DFT results

At the PBEsol level, Ag3AuCd2Ge2S4Se4 (No. 5) shows a calculated band gap of 0.41 eV. In the lab, C8H18N2O4 (C2/m) shows a volume of 8.38 Å³/atom (298 K, diffraction). At the PET-OMat-S+D3(BJ) (machine-learned potential) level, C8H18N2O4 (C2/m) shows a volume of 8.1 Å³ per atom. According to MACE-MPA-0 (machine-learned potential), YNbN2 (No. 156) (P3m1 order with 25% unlike pairs) has a volume of 12.4 Å³ per atom. At the PBEsol level, TiAl3-type Pd3In (I4/mmm) (-2% biaxial strain in the (001) plane) shows a volume of 15.5 Å³ per atom.